At the DFT (PBEsol) level, AlInSb2 [P3m1, trigonal] (lattice parameters set to InGaSb2 values) shows a lowest optical phonon frequency at Γ (imaginary shown as negative) of 34.55 cm⁻¹.
At the DFT (PBEsol) level, TaCo2Ti [P4/mmm, tetragonal] (shear strain of +2.4% between the [001] and [110] directions) shows a mean NN distance of 2.568 Å, a minimum distance from Co to its nearest neighbors of 2.568 Å and a longest Co–neighbour distance in the first coordination sphere of 2.609 Å.
At the PBE+D3(BJ) level, 3R beta-In2Se3 (lattice parameters set to Sb2Se3 values) shows a mean NN distance of 2.739 Å and an average distance from the In site to its 6 nearest neighbors of 2.828 Å.
At the DFT-LDA level, TiMoCSn [Pmm2] (at 6 GPa) shows a cell volume per atom of 16.0 Å³ per atom.
At the MEAM (force field) level, CoFe6 [C2/m, monoclinic] shows a shear modulus (VRH average) of 80.96 GPa and a Hill-averaged Young's modulus of 211.9 GPa.
At the rev-vdW-DF2 level, Sn3PbSe4 [Pm-3m] shows a cell volume per atom of 28.8 Å³ per atom.
At the WC level, MgS [P6_3mc, hexagonal] (ε_biax = +2.4% in the (0001) plane, all other strains zero) shows a calculated bandgap of 3.12 eV.
According to rev-vdW-DF2, a 2D slab of SnGePCl has a calculated bandgap of 1.25 eV.
At the vdW-DF-C09 level, Nb3Mo3NiAl [Pmm2] shows a mean density of states in a window of roughly ±0.2 eV centred on EF of 1.236 states/eV per atom.
At the r2SCAN meta-GGA level, InMn3C [Pm-3m, cubic] (non-spin-polarized) shows a mean density of states in a window of roughly ±0.4 eV centred on EF of 1.538 states/eV per atom.
According to SevenNet-l3i5 (machine-learned potential), InAlGa2O6 [Cm] (+3.6% uniaxial strain along [100]) has a strain energy Es of 10.87 meV atom⁻¹ and a σ (uniaxial, tension positive) of 1.347 GPa.
According to DFT (PBEsol), BiCu [P6_3/mmc, hexagonal] (remark: without LO-TO splitting) has a highest phonon wavenumber at q = 0 (without LO–TO splitting) of 202 cm⁻¹.
According to WC, rutile VO2 has a mean density of states in a window of roughly ±0.2 eV centred on EF of 0.504 states/eV per atom, a spin polarization around the Fermi energy of 83.69 % and a maximum local spin moment of 0.894 μ_B.
According to DFT (PBE), Ga2Ni2LuC [I4/mmm, tetragonal] has an a of 3.547 Å.
At the r2SCAN meta-GGA level, Os4RbCsO12 [I-4m2, tetragonal] (under biaxial strain of -3% in the (001) plane) shows a mean density of states in a window of roughly ±0.4 eV centred on EF of 0.481 states/eV per atom.
According to PW91, Ta2TiSi6 [C222, orthorhombic] (under uniaxial strain of -3% in the [010] direction) has a mean density of states in a window of roughly ±0.2 eV centred on EF of 0.236 states/eV per atom.
According to LAK, MnCr3Si4 [R3, rhombohedral] (remark: doubtful: it includes the strain energy of another functional's geometry) has an E_form of 0.00 eV per atom.
At the DFT (PBE) level, NaRb3H4 [Pmmm] (remark: without LO-TO splitting) shows a highest phonon wavenumber at q = 0 (without LO–TO splitting) of 781 cm⁻¹.
According to DFT (PBE), a sheet of GeSe (remark: without LO-TO splitting) has a highest phonon wavenumber at q = 0 (without LO–TO splitting) of 227 cm⁻¹.
According to DFT (PBEsol), AsNbO4 [Pna2_1, orthorhombic] (under uniaxial strain of +2.4% in the [001] direction) has a longest Nb–neighbour distance in the first coordination sphere of 2.268 Å and an average lateral strain of -0.343 %.
According to EAM (force field), CsCl-type MgPd [Pm-3m] has a cell volume per atom of 18.0 Å³ per atom. Experimentally, it has a volume of 15.78 Å³/atom (diffraction).
According to BLYP, CuAlTe2 [P3m1] has an E_form of -0.36 eV per atom.
At the DFT (PBEsol) level, AgPdRb2F6 [I4/mmm, tetragonal] (under uniaxial strain of -1% in the [001] direction) shows an a of 6.127 Å, a c of 8.585 Å, a density ρ of 5.144 g cm⁻³, a mean NN distance of 2.266 Å, a minimum distance from Ag to its nearest neighbors of 2.187 Å and a longest Ag–neighbour distance in the first coordination sphere of 2.301 Å.
According to DFT (PBE), CdCu2Zr [Fm-3m, cubic] has an E_form of -0.18 eV per atom.
According to PET-OMat-S (machine-learned potential), GaIn2ScN4 [Cmmm, orthorhombic] (under uniaxial strain of +2.25% in the [001] direction) has a strain energy Es of 3.283 meV atom⁻¹ and a σ (uniaxial, tension positive) of 3.804 GPa.
At the DFT (PBE) level, Pt2Na [Fd-3m, cubic] (lattice parameters set to CaPt2 values) shows a mean NN distance of 2.883 Å and an average distance from the Na site to its 16 nearest neighbors of 3.232 Å.
According to DFT-LDA, Re5As4 [I4/m, tetragonal] has a calculated bandgap of 0.00 eV.
At the DFT (PBEsol) level, Al2SrB2S7 [R32, rhombohedral] shows an E_form of -0.89 eV per atom.
At the PET-OMAD-S+D3(BJ) (machine-learned potential) level, BiSb5Te6 [P3m1, trigonal] (under uniaxial strain of -0.5% in the [11-20] direction) shows a cell volume per atom of 29.7 Å³ per atom.
At the DFT (PBE) level, AlScGaInO6 [Cm, monoclinic] (under uniaxial strain of +3% in the [010] direction) shows a cell volume per atom of 12.0 Å³ per atom.
According to DFT (PBE), Li2Ni5Ga3 [Cmcm] has a net spin moment of 0.00 Bohr magnetons per atom.
According to revPBE, cubic TiC has a cell volume per atom of 10.3 Å³ per atom. Experiment gives it a volume of 10.13 Å³/atom (diffraction).